Computed values

With DFT-PBE, we obtain for a sheet of BN an E_f of -1.29 eV atom⁻¹.
With SevenNet-l3i5 (machine-learned potential), we obtain for Sr2MnCoO6 (No. 225) (-0.8% uniaxial strain along [110]) a mean atomic volume of 12.1 Å³/atom.
With HSE06@PBE, we obtain for Hf2GeSiO8 (No. 6) a computed E_gap of 4.46 eV.
Calculations on In2GaAlO6 (No. 8) with DFT-PBEsol yield an average electron effective mass of 0.22 m_e.
Calculations on ScInN2 (P3m1) with DFT-HSE06 yield a computed E_gap of 2.63 eV.
Calculations on RuIrO4 (No. 65) with DFT-PBEsol yield a mean atomic volume of 10.4 Å³/atom.
Calculations on ordered Li0.5Na0.5O (No. 123) with DFT-PBEsol (remark: without LO-TO splitting) yield a highest phonon wavenumber at q = 0 (without LO–TO splitting) of 433 1/cm.
Calculations on Y2Ga3N5 (No. 71) with DFT-PBE yield an average electron effective mass of 0.08 m_e.
Calculations on Na2TaO3 (No. 12) with DFT-PBEsol yield a hole effective mass (harmonic mean over directions) of 1.552 m_e.
With SevenNet-0 (machine-learned potential), we obtain for ordered W0.125Mo0.875N (No. 8) (-1.5% biaxial strain in the (010) plane) a mean atomic volume of 10.2 Å³/atom.
With DFT-PBEsol, we obtain for Ni2InSb (No. 31) (+3.6% shear strain between [001] and [010]) (remark: doubtful: the k-mesh, or the interpolation on it, may be too coarse) an electronic density of states near the Fermi level (within about 0.2 eV) of 0.385 states/eV per atom.
With DFT-r2SCAN, we obtain for ordered PbS0.5Se0.5 (No. 12) (+3% biaxial strain in the (001) plane) a length of lattice vector a of 14.68 Å, a b-axis length of 4.426 Å, a lattice constant c of 7.254 Å, a ρ of 7.493 g/cm³, a mean distance to the closest neighbouring atom of 3.032 Å and a d_min(S–first shell) of 3.007 Å.
Calculations on BeSe (P63/mmc) with DFT-HSE06 yield a computed E_gap of 1.10 eV. In experiments on BeSe (F-43m), the band gap is 4.0 eV.
With DFT-PBE, we obtain for CoNi4Si10 (No. 139) (+1% biaxial strain in the (001) plane, other dimensions held) a mean distance to the closest neighbouring atom of 2.350 Å, a d_min(Si–first shell) of 2.342 Å and a longest Si bond length in the first coordination shell of 2.739 Å.
Calculations on Mg2Cd2S3Se (No. 65) (-2% biaxial strain in the (010) plane) with PBEsol+D3(BJ) yield a mean atomic volume of 18.3 Å³/atom.
With rev-vdW-DF2, we obtain for alpha-GeS (-2% uniaxial strain along [001]) a mean atomic volume of 20.6 Å³/atom. Experimentally, unstrained GeS (Pnma) has a volume of 20.48 Å³/atom (diffraction).
With PBE+D3(BJ), we obtain for Mo4S3Se3Te2 (No. 156) (+2.4% biaxial strain in the (0001) plane) a length of lattice vector a of 3.354 Å, a lattice constant c of 25.21 Å, a ρ of 6.573 g/cm³, a mean distance to the closest neighbouring atom of 2.526 Å, a d_min(S–first shell) of 2.441 Å and a longest S bond length in the first coordination shell of 2.453 Å.
Calculations on rhombohedral NiF3 (R-3c) with WC yield a total magnetic moment per atom of 0.25 μ_B/atom.
With DFT (LDA), we obtain for diamond cubic Si (No. 227) a mean atomic volume of 19.7 Å³/atom. When Si (Fd-3m) is measured, the volume is 20.02 Å³/atom (diffraction).
With DFT-r2SCAN, we obtain for KLiNb2O6 (No. 160) (-1.6% biaxial strain in the (0001) plane) an average electron effective mass of 2.04 m_e.
Calculations on NaGe (No. 227) with MS2 (remark: doubtful) yield an electronic density of states near the Fermi level (within about 0.2 eV) of 0.351 states/eV per atom.
Calculations on Na3CoO3 (No. 217) (-2.25% uniaxial strain along [001], other dimensions held) with DFT-PBE yield a total magnetic moment per atom of 0.57 μ_B/atom.
Calculations on Ge2C3 (No. 160) (-0.75% biaxial strain in the (0001) plane) with rev-vdW-DF2 yield an electronic density of states near the Fermi level (within about 0.2 eV) of 0.124 states/eV per atom, an E(ε) − E(0) of 1.695 meV per atom and an average in-plane stress (tensile positive) of -2.993 GPa.
With DFT-r2SCAN, we obtain for NaBiO2 (C2/c) a mean atomic volume of 15.5 Å³/atom. When it is measured, the volume is 15.60 Å³/atom (diffraction).
With PET-OMat-S (machine-learned potential), we obtain for Ti3V5C4 (No. 156) a minimum optical phonon frequency ω_min at the Γ point (imaginary modes negative) of 21.27 1/cm.
With DFT-PBE, we obtain for TiSiO4 (Cmmm) (+2% biaxial strain in the (001) plane) a longest O bond length in the first coordination shell of 2.075 Å and a strain perpendicular to the (001) plane of -1.031 %.
Calculations on Co3Al (P-3m1) with DFT (LDA) yield an electronic density of states near the Fermi level (within about 0.4 eV) of 1.097 states/eV per atom and a maximum site-projected spin moment of 1.595 μB.
Calculations on MoSeTe (No. 187) (+3.6% shear strain between [11-20] and [1-100]) with rev-vdW-DF2 yield a mean distance to the closest neighbouring atom of 2.629 Å, a d_min(Mo–first shell) of 2.550 Å and a longest Mo bond length in the first coordination shell of 2.729 Å.
Calculations on HfSnS4 (No. 14) with DFT-PBE yield a minimum nearest-neighbour distance for Sn of 2.569 Å.
Calculations on NdFeSi (No. 129) (-4.5% biaxial strain in the (001) plane, other dimensions held) with WC (remark: doubtful) yield a total magnetic moment per atom of 1.06 μ_B/atom. In the lab, unstrained NdFeSi (PbFCl type, P4/nmm) shows a saturation moment per atom of 0.467 μB.
With DFT-PBEsol, we obtain for GeBiSbS4 (No. 119) (on the lattice of GeBiSbSe4) a mean distance to the closest neighbouring atom of 2.786 Å and an average distance from the S site to the atoms in its nearest-neighbour shell of 2.834 Å.
With DFT (LDA), we obtain for ordered Ta0.5Nb0.5Te2 (No. 164) (remark: doubtful: it includes the strain energy of another functional's geometry) an E_f of -0.39 eV atom⁻¹.